Computed values

[HISS] As1 In2 Sb1 (C2/m, No. 12): calculated VBM–CBM gap = 0.00 eV [experimental value: InAs0.50Sb0.50 (alloy, zinc blende, F-43m): band gap = 0.11 eV (film, 5 K, magneto-infrared transmission)]
[DFT (LDA)] Ta2CB (P-6m2): calculated VBM–CBM gap = 0.00 eV
[M11] sinoite (Si2N2O): calculated VBM–CBM gap = 11.42 eV
[MS1] Ag3 Al1 Ga2 O6 (C2/m, No. 12), +2% [001] uniaxial strain, lateral dimensions fixed: calculated VBM–CBM gap = 0.92 eV
[hybrid DFT (HSE06)] Ba3 Nb2 O9 Sr1 (P-3m1, No. 164), (0001) biaxial strain, ε = +2.4%: calculated VBM–CBM gap = 4.21 eV
[DFT (r2SCAN)] Al5 Ta1 (Cm, No. 8): calculated VBM–CBM gap = 0.00 eV
[DD-RSH-CAM] Al3 As1 P2 (P-4m2, No. 115): calculated VBM–CBM gap = 2.21 eV
[HSE06+D3(BJ)] PtS2Cl6 (P-1), at 6 GPa: calculated VBM–CBM gap = 2.94 eV
[r2SCAN+SOC] Hf1 Zr2 (P6/mmm, No. 191), (0001) biaxial strain, ε = -1%: calculated VBM–CBM gap = 0.00 eV [experimental value: unstrained Hf1 Zr2 (phase not stated): band gap = 0 eV (a metal, no gap)]
[hybrid DFT (HSE06)] B1 C2 Hg2 (I4/mmm, No. 139): calculated VBM–CBM gap = 0.00 eV
[SCAN+rVV10] L12 CrPt3 (Pm-3m): calculated VBM–CBM gap = 0.00 eV
[BEEF-vdW] Ag1 Co1 Nb1 Ni3 (R3m, No. 160): calculated VBM–CBM gap = 0.00 eV
[DFT (LDA)] NbV3Ni8 (Immm), -0.5% biaxial strain in the (001) plane: calculated VBM–CBM gap = 0.00 eV
[r2SCAN+D3(BJ)] Ag2 Al1 Pd2 (I4/mmm, No. 139), under +4.5% shear between [100] and [001]: calculated VBM–CBM gap = 0.00 eV
[hybrid DFT (HSE06)] Ge1 Si2 (P-3m1, No. 164), 0.5 GPa: calculated VBM–CBM gap = 1.10 eV
[hybrid DFT (HSE06)] C3 Si5 (R3m, No. 160), [0001] axis strained uniaxially by +1%: calculated VBM–CBM gap = 0.00 eV